Calculated properties

rhombohedral AgBiS$_{2}$ in R$\bar{3}$m was studied in GGA-PBEsol, where its volume equals 21.2 Å³/atom. As measured, AgBiS2 (P-3m1) has a volume of 22.79 Å³/atom (diffraction). Within PET-OMat-S (machine-learned potential), orthorhombic HfNiSi$_{2}$ in Pmn2$_{1}$ (+0.75% (001) biaxial strain) is found to have a volume of 14.3 Å³/atom. rutile GeO$_{2}$ in P4$_{2}$/mnm (-1% (100) biaxial strain) was studied in revPBE+D3(BJ), where its volume equals 9.5 Å³/atom. In the lab, unstrained GeO2 (P42/mnm) shows a volume of 9.23 Å³/atom (diffraction). tetragonal Ti$_{2}$WMoAl$_{12}$ in I4/mmm (under 9 GPa) was studied in EAM (force field) (remark: doubtful: it relaxed to a cell whose proportions differ from the given one's by over 8%), where its volume equals 15.6 Å³/atom. Within PET-OMat-S (machine-learned potential), TaHf2NbGe4 in Pmmm is found to have a volume of 18.0 Å³/atom. Within GGA-PBEsol, NiAl7 in P-6m2 (+2.25% biaxial strain in the (0001) plane) is found to have a volume of 15.7 Å³/atom. monoclinic TiWTa$_{2}$ in C2/c was studied in GGA-PBE, where its volume equals 17.3 Å³/atom. Within PBE+D3(BJ), monoclinic As$_{2}$S$_{3}$ in C2/m is found to have a volume of 20.5 Å³/atom. In the lab, As2S3 (P21/c) shows a volume of 23.14 Å³/atom (diffraction). cubic perovskite caesium cadmium fluoride in No. 221 was studied in MACE-MPA-0 (machine-learned potential), where its volume equals 19.1 Å³/atom. Within PBE+D3(BJ), trigonal InGa$_{5}$As$_{6}$ in P3m1 (-1% strain applied along the [0001] axis) is found to have a volume of 23.9 Å³/atom. ZnSiN2 in P3m1 was studied in GGA-PBEsol, where its volume equals 10.5 Å³/atom. hexagonal BP in P$\bar{6}$m2 was studied in rev-vdW-DF2, where its volume equals 16.0 Å³/atom. In experiments on BP (F-43m), the volume is 11.77 Å³/atom (diffraction). orthorhombic Ga$_{3}$NAs$_{2}$ in Imm2 was studied in PBE+D3, where its volume equals 18.9 Å³/atom. Within PET-OMAD-S+D3(BJ) (machine-learned potential), zincblende ZnS is found to have a volume of 18.7 Å³/atom. In experiments on it, the volume is 19.84 Å³/atom (diffraction). Within r²SCAN, rhombohedral Sc$_{2}$InAlO$_{6}$ in R3 is found to have a volume of 11.1 Å³/atom. monoclinic In$_{4}$GaAs$_{3}$Sb$_{2}$ in Cm (-0.8% (010) biaxial strain) was studied in PET-OMAD-S+D3(BJ) (machine-learned potential), where its volume equals 28.1 Å³/atom. orthorhombic TmV$_{4}$GeSi in Pnnm was studied in GGA-PBE, where its volume equals 16.3 Å³/atom. Within rSCAN, monoclinic Pb$_{3}$Ti$_{2}$SnO$_{9}$ in Pm is found to have a volume of 13.0 Å³/atom. trigonal ordered InAs$_{0.5}$Sb$_{0.5}$ in P3m1 was studied in GGA-PBEsol, where its volume equals 31.4 Å³/atom. tetragonal TaAs in I4$_{1}$md was studied in GGA-PBEsol, where its volume equals 17.1 Å³/atom. cubic Cs$_{2}$TeCl$_{6}$ in Fm$\bar{3}$m (under 1 GPa) was studied in PET-OMAD-S (machine-learned potential), where its volume equals 29.3 Å³/atom. Experiment gives Cs2TeCl6 (Fm-3m) at ambient pressure a volume of 31.69 Å³/atom (diffraction). Within GGA-PBE, hexagonal YC$_{2}$ in P6/mmm is found to have a volume of 10.8 Å³/atom. Experimentally, YC2 (I4/mmm) has a volume of 13.95 Å³/atom (diffraction). Within GFN1-xTB (tight binding), W2MoS6 in P3m1 (remark: doubtful: it relaxed to a cell whose proportions differ from the given one's by over 8%) is found to have a volume of 17.0 Å³/atom. Within PET-MAD-S 1.6 (machine-learned potential), rhombohedral LaScO$_{3}$ in R$\bar{3}$c (under 4 GPa) is found to have a volume of 12.9 Å³/atom. Experimentally, LaScO3 (Pnma) at ambient pressure has a volume of 13.31 Å³/atom (diffraction).